According to r2SCAN, Ta₂Ge(210) in Pnma has a surface energy per unit area of 2.08 J/m2. According to G0W0 with the Bethe-Salpeter equation (from r²SCAN), Y₃InO₆ in R3̄ has a lowest direct excitonic transition energy from G₀W₀ and the Bethe–Salpeter equation of 5.47 eV and a calculated electron–hole binding energy counted in the optical gap E_opt of 0.41 eV. According to HSE06+D3, Ag₂BeSiTe₄ in I4̄ has a calculated band-gap energy of 1.81 eV. According to the study of doping limits (r²SCAN, against HSE06's band edges), Ba₃ZnO₄ in Pnma has a p-type pinning energy relative to the VBM of 0.65 eV and an n-type doping limit below the conduction band minimum of 1.83 eV. According to rev-vdW-DF2, Ba₂CaO₃ in P3̄m1 has a volumetric mass density of 5.42 g/cm³ and a signed distance to the hull of all other phases (positive above) of 83 meV/atom. According to r2SCAN, the neutral copper vacancy in AgCuHgSiS₄ in I4̄ has a vacancy-induced change in total magnetic moment of 0.00 μB. According to r²SCAN+rVV10, silver in an interstitial position in Cd₃Zn₂TeSe₄ in Imm2 has a lattice volume expansion due to a single silver interstitial of 16.4 Å^3 and a difference in total cell magnetic moment (with minus without one interstitial Ag atom) of 0.00 μB. According to r2SCAN, ScWSi(001) in Pnma has a workfunction of 3.76 eV. According to r2SCAN, LiSi₃P₃ in Pmc2₁ has a volumetric mass density of 2.24 g/cm³, a signed distance to the hull of all other phases (positive above) of 51 meV/atom and an atomization energy per atom of 3.95 eV atom⁻¹. At the r2SCAN level, MnFeSi2 in Immm shows a maximum local magnetic moment of 3.34 μB, a magnetization of 1.07 T, a magnitude of the spin polarisation of the Fermi-level density of states of 36 % and an energy of the lowest non-ferromagnetic order relative to the ferromagnetic state of 20 meV per magnetic atom. According to r2SCAN, RbAlO₂ in Pbca has a ΔHf of -2.79 eV atom⁻¹. According to r2SCAN, HfAu₃(001) in Pmmn has a surface energy per unit area of 1.39 J/m2. According to r2SCAN, Hf₂CP in P6₃/mmc has a shear modulus of elasticity of 138 GPa and a Young's modulus of elasticity of 334 GPa. According to r2SCAN, the (110) surface of YTaRu2 in Fm-3m has a workfunction of 3.77 eV. At the r2SCAN level, inverse Heusler Mn2CoSi in F-43m shows a volumetric mass density of 7.30 g/cm³, a signed distance to the hull of all other phases (positive above) of 71 meV/atom, an atomization energy per atom of 4.28 eV atom⁻¹ and an electronic density of states at the Fermi level N(EF) of 0.46 per eV per atom. At the r2SCAN level, Sm₂GeO₂(BO₃)₂ in C2/c shows a ΔHf of -2.87 eV atom⁻¹. According to r²SCAN+rVV10, Ag₄Hg₃Sn₂Se₉ in P1 has a volumetric mass density of 6.77 g/cm³, a signed distance to the hull of all other phases (positive above) of 26 meV/atom and an atomization energy per atom of 2.79 eV atom⁻¹. According to r2SCAN, TbMo2Al4 in I4/mmm has a shear modulus of elasticity of 92 GPa and a Young's modulus of elasticity of 228 GPa. According to r2SCAN, Ruddlesden-Popper Sr₂ZrO₄ has a net magnetic moment μ of 0.00 μ_B/atom. According to r²SCAN+rVV10, Cd(NO₃)(OH)·H₂O in Pbca has a ΔHf of -0.93 eV atom⁻¹. According to r2SCAN, a (102)-oriented surface of Pb₂HgO₂(SO₄) in P1̄ has a surface energy per unit area of 0.32 J/m2. According to an optimally tuned hybrid with spin-orbit coupling, Sr₄SnO₆ in R3̄c has a calculated band-gap energy of 5.54 eV. At the r²SCAN+rVV10 level, kesterite-type Cu₂MgSnSe₄ shows a volumetric mass density of 5.14 g/cm³, a signed distance to the hull of all other phases (positive above) of 30 meV/atom and an atomization energy per atom of 3.64 eV atom⁻¹. Experiment gives Cu2MgSnSe4 (tetragonal, I-42m) a density of 5.197 g/cm³ (polycrystal, calculated from X-ray cell). According to r²SCAN+rVV10, G-phase Hf₆Co₁₆Ge₇ has a bulk modulus of 194 GPa. According to HSE06, Y6WO12 in R-3 has a calculated Eg^dir of 4.63 eV. According to r2SCAN, HfZr₃O₈ in P1 has a ΔHf of -3.76 eV atom⁻¹. According to HSEsol, Cs₈Sm₇GaGe₈Se₃₂ in P1 (remark: 4f moments left out) has a net magnetic moment μ of 0.00 μ_B/atom. At the HSEsol level, La₁₁CeAu₁₂Bi₁₆ in P4̄ shows a ΔHf of -0.98 eV atom⁻¹. At the r2SCAN level, the (102) surface of ZrPdAs in Pmmn (remark: on (102), next to Pd and Zr) shows a r2SCAN N₂* dissociation barrier of 1.65 eV, a r2SCAN activation energy for N₂ dissociation from the gas phase of 0.63 eV, an energy of dissociatively adsorbed N₂ with adjacent fragments, using the r²SCAN functional of -0.49 eV and a r2SCAN transition-state energy for N₂ dissociation of 0.629 eV. At the r²SCAN+rVV10 level, ZrGeTe in P4/nmm shows a ΔHf of -0.92 eV atom⁻¹. At the HSE06 level, scheelite-type CaMoO₄ shows a calculated Eg^dir of 4.86 eV and a calculated Eg^SOC of 4.86 eV. When CaMoO4 (I41/a) is measured, the band gap is 3.87 eV (powder, optical band gap) and the band gap is 3.79 eV (tetragonal scheelite, powder, UV-vis diffuse reflectance). At the r2SCAN level, Ti₃Nb₁₃(001) in Amm2 shows a surface energy per unit area of 2.13 J/m2.